DFT results

crystal & symmetry & system & expt. & theory & remark & result \\
\hline
orthorhombic TiTa$_{3}$Mo$_{4}$ & Cmm2 & (010) in-plane biaxial strain of +1% & - & EAM (force field) & - & E(ε) − E(0) 3.485 meV per atom; average in-plane stress (tensile positive) 3.290 GPa \\
AlBN2 & P3m1 & -3% biaxial strain in the (0001) plane & - & DFT (PBEsol) & - & volume per atom 7.8 A^3/atom \\
tetragonal SrPd$_{2}$As$_{2}$ & I4/mmm & - & - & MACE-MPA-0 (machine-learned potential) & - & volume per atom 20.3 A^3/atom \\
tetragonal FeCu$_{3}$Co$_{4}$Mn$_{4}$Ni$_{4}$ & I4mm & - & - & DFT (r2SCAN) & - & total magnetic moment per atom 1.61 Bohr magnetons per atom \\
LiScSTe & Pmm2 & -3% biaxial strain in the (001) plane & - & DFT (PBEsol) & - & lowest zone-centre optic mode frequency (negative when imaginary) 93.39 1/cm \\
SiS2-type BeBr$_{2}$ & - & - & - & PBE+D3(BJ) & - & maximum first-shell Br–neighbour separation r$_{max}$ 2.189 angstrom \\
monoclinic Sn$_{2}$SeTe & Cm & -0.75% axial strain in the [001] direction & - & DFT (PBEsol) & - & maximum first-shell Te–neighbour separation r$_{max}$ 3.224 angstrom; avg. transverse strain ε$_{T}$ 0.234 % \\
monoclinic ZrSi$_{2}$CGe$_{2}$ & Cm & - & - & PET-OMAD-S (machine-learned potential) & - & lowest zone-centre optic mode frequency (negative when imaginary) 86.31 1/cm \\
rhombohedral Pb$_{2}$SSe & R-3m & under 4.5 GPa & - & DFT (LDA) & - & volume per atom 24.7 A^3/atom \\
rock-salt ZnTe & - & - & - & PBEsol+SOC & - & DOS near E$_{F}$ (about ±0.2 eV) 0.518 states/eV per atom; Fermi velocity averaged over the Fermi surface 6.182 10⁵ m/s \\
orthorhombic CoNi$_{3}$B$_{2}$ & Fmm2 & +1% axial strain in the [001] direction & - & WC & - & DOS near E$_{F}$ (about ±0.2 eV) 0.729 states/eV per atom; spin polarization around the Fermi energy -15.83 %; max. atomic spin moment m$_{s}$ 0.580 μ_B \\
MgZn2O3 & Cmc21 & Cmc21 order with 44% unlike pairs & - & rigid-ion Morse (force field) & - & relative energy taking the Cmc21 atomic ordering with 33% unlike-species pairs as zero -0.113 meV per atom \\
trigonal Pb$_{3}$S$_{2}$Se & P-3m1 & - & - & PET-OMAD-S (machine-learned potential) & - & lowest zone-centre optic mode frequency (negative when imaginary) 42.55 1/cm \\
Ge$_{5}$SiP$_{6}$ & - & isolated sheet, biaxially strained in plane by +1.2% & - & PET-OMAD-S (machine-learned potential) & - & E(ε) − E(0) 2.575 meV per atom; average in-plane stress σ$_{2D}$ (+ tensile, − compressive) 1.030 N/m \\
rhombohedral Cd$_{5}$S$_{4}$Te & R3m & +0.75% axial strain in the [0001] direction & - & Stillinger-Weber (force field) & - & E(ε) − E(0) 0.442 meV per atom; σ$_{uniaxial}$ (tensile > 0) 0.714 GPa \\
B1 LaAs & - & (110) in-plane biaxial strain of -1.5% & - & DFT (PBE) & doubtful & DOS near E$_{F}$ (about ±0.2 eV) 0.099 states/eV per atom \\
hexagonal HgSn$_{3}$ & P6$_{3}$/mmc & - & - & PET-OMAD-S (machine-learned potential) & - & formation energy from the elements 0.03 eV/atom \\
orthorhombic RuCoPtAg & Pmmm & - & - & DFT (r2SCAN) & - & total magnetic moment per atom 1.16 Bohr magnetons per atom \\
cubic Fe$_{3}$GaB & Pm-3m & (111)-layered antiferromagnetic order & - & SCAN & - & DOS near E$_{F}$ (about ±0.4 eV) 0.494 states/eV per atom; max. atomic spin moment m$_{s}$ 2.334 μ_B \\
simple cubic Sn & - & - & Sn (β, I41/amd): bulk modulus 58.2 GPa (293 K) & DFT (PBEsol) & - & compression modulus 55 GPa \\
tetragonal Mg$_{3}$ZnO$_{4}$ & P4/mmm & - & - & DFT (r2SCAN) & - & calculated band gap 3.36 eV \\
tetragonal Ca$_{2}$SO & P4/mmm & - & - & SevenNet-0 (machine-learned potential) & without LO-TO splitting & highest Γ-point phonon frequency 325 1/cm \\
ZrTe$_{2}$ & - & isolated sheet, uniaxial Δa/a$_{0}$ = +0.5%, with a the shortest lattice vector & - & DFT (PBEsol) & - & DOS near E$_{F}$ (about ±0.2 eV) 0.303 states/eV per atom; E(ε) − E(0) 0.343 meV per atom; uniaxial membrane stress (negative in compression) 0.204 N/m \\
cubic Sr$_{2}$HfGeO$_{6}$ & Fm-3m & - & - & PW91 & - & calculated minimum direct energy gap 4.156 eV \\
cubic CaF$_{2}$ & Fm-3m & (001) in-plane biaxial strain of -3% & unstrained CaF2 (Fm-3m): electronic permittivity 2.06 & DFT (PBEsol) & - & lowest zone-centre optic mode frequency (negative when imaginary) 280.6 1/cm; average high-frequency dielectric constant 2.344 \\
lonsdaleite Ge & - & - & Ge (Fd-3m): volume 22.63 Å³/atom (diffraction) & GFN1-xTB (tight binding) & - & volume per atom 24.4 A^3/atom \\
Pb3AsPO8 & R3m & at 8 GPa & - & DFT (LDA) & - & electron effective mass m* 0.58 m₀ \\
Y6SiC2Pb & P4/mmm & - & - & DFT (LDA) & - & DOS at the Fermi level 0.421 states/eV per atom \\
WC-type MoP & - & - & - & DFT (PBE) & - & ⟨ρλ⟩ (orientational average) 11.24 10⁻¹⁶ Ω m²; (ρλ)_ab 12.78 10⁻¹⁶ Ω m²; c-axis resistivity–mean free path product 9.063 10⁻¹⁶ Ω m²; Hill-averaged Poisson ratio 0.243; polycrystalline longitudinal sound velocity 7.432 km s⁻¹; transverse acoustic velocity v$_{T}$ in polycrystalline form 4.329 km s⁻¹ \\
Zr2InS3 & P-3m1 & at 1 GPa & - & revPBE & - & DOS near E$_{F}$ (about ±0.2 eV) 0.465 states/eV per atom \\
NiAg2Al5 & Pmm2 & +2.4% biaxial strain in the (001) plane, other dimensions held & - & EAM (force field) & doubtful: it relaxed to a cell whose proportions differ from the given one's by over 8% & E(ε) − E(0) 13.45 meV per atom; average in-plane stress (tensile positive) 5.124 GPa \\
Sb$_{2}$SeTe$_{2}$ & - & isolated sheet & - & DFT (PBEsol) & - & lattice constant a 4.162 angstrom; mean NN distance 2.970 angstrom; vertical height h between the lowest and highest atoms 7.019 angstrom \\